DFT results

HfAu4Hg (C2/m) by MACE-MPA-0 (machine-learned potential) (remark: doubtful: it relaxed to a cell whose proportions differ from the given one's by over 8%) => mean atomic volume 19 Å^3/atom
L12 TiPd3 (Pm-3m), +2.4% biaxial strain in the (111) plane by HSE06 => mean atomic volume 15 Å^3/atom; vs experiment: unstrained TiPd3 (Pm-3m): volume = 13.94 Å³/atom (diffraction)
TaRuCo2 (I4/mmm) by PET-OMat-S (machine-learned potential) => mean atomic volume 13 Å^3/atom
AuVTe2 (R-3m), at 15 GPa by SG4 => mean atomic volume 19 Å^3/atom
Ti3NbB4 (R-3m) by r2SCAN => mean atomic volume 12 Å^3/atom
Sc4CP2 (I4/mmm) by OFR2 => mean atomic volume 18 Å^3/atom
KLaSn2O6 (P4/mmm) by PBEsol => mean atomic volume 13 Å^3/atom
C6Al2Cl10N2Se4 (P-1) by r2SCAN+rVV10 => mean atomic volume 23 Å^3/atom
Fe2Pd3Pt2Ni (Amm2), -3% uniaxial strain along [010] by SOGGA => mean atomic volume 13 Å^3/atom
Cd7O3Te4 (R3m) by PBEsol => mean atomic volume 25 Å^3/atom
MoP2 (Cmc21), -0.75% uniaxial strain along [100] by PBEsol => mean atomic volume 14 Å^3/atom
LiCa2AgCl6 (R3) by LDA => mean atomic volume 22 Å^3/atom
Tl2VSCl5 (I4mm) by HSE06 => mean atomic volume 27 Å^3/atom
Au2SnSb (P4/mmm), -1.6% uniaxial strain along [110] by PET-MAD-S 1.6 (machine-learned potential) => mean atomic volume 23 Å^3/atom
Ag2InSeS2 (Cc), +3% biaxial strain in the (001) plane by r2SCAN => mean atomic volume 26 Å^3/atom
HgCl (I4/mmm) by rev-vdW-DF2 => mean atomic volume 28 Å^3/atom; vs experiment: volume = 27.35 Å³/atom (diffraction)
ZrSe2 (P4/nmm) by PBEsol => mean atomic volume 21 Å^3/atom
ZrScZn4 (P63mc) by PET-OMAD-S (machine-learned potential) => mean atomic volume 16 Å^3/atom
Ti2Nb3Ru5 (P4/mmm) by HSE06 => mean atomic volume 15 Å^3/atom
Na2AgTl3S6 (C2/m), +1.5% biaxial strain in the (001) plane by PET-MAD-S 1.6 (machine-learned potential) => mean atomic volume 22 Å^3/atom
C13H6Se12 (P-1) by r2SCAN+D3(BJ) => mean atomic volume 17 Å^3/atom
SrScAg2Ga2 (P-3m1), +2.25% uniaxial strain along [0001] by SevenNet-0 (machine-learned potential) => mean atomic volume 23 Å^3/atom
TlGaSSe (P63mc) by rev-vdW-DF2 => mean atomic volume 26 Å^3/atom
Cu2SnSe2Te (Imm2) by r2SCAN => mean atomic volume 25 Å^3/atom
D019 WCo3 (P63/mmc), +0.8% biaxial strain in the (10-10) plane by PET-OMat-S (machine-learned potential) => mean atomic volume 12 Å^3/atom; vs experiment: unstrained WCo3 (P63/mmc): volume = 11.69 Å³/atom (diffraction)
Na5CuN2 (I4/mmm) by PBEsol => mean atomic volume 23 Å^3/atom
Si9C7 (R3m), at 1 GPa by BEEF-vdW => mean atomic volume 11 Å^3/atom
Cd5Zn2Se2Te5 (R3m) by PBEsol => mean atomic volume 31 Å^3/atom
SrO (P63/mmc) by PBEsol => mean atomic volume 17 Å^3/atom; vs experiment: SrO (Fm-3m): volume = 17.01 Å³/atom (diffraction)
TiSiO4 (Cmmm) by HSE06 => mean atomic volume 9 Å^3/atom
Rb2LaReN4 (I-4) by SevenNet-l3i5 (machine-learned potential) (remark: doubtful: it relaxed to a cell whose proportions differ from the given one's by over 8%) => mean atomic volume 22 Å^3/atom
rhombohedral Bi (R-3m), +2% biaxial strain in the (10-10) plane by WC => mean atomic volume 35 Å^3/atom; vs experiment: unstrained Bi (R-3m): volume = 35.38 Å³/atom (diffraction)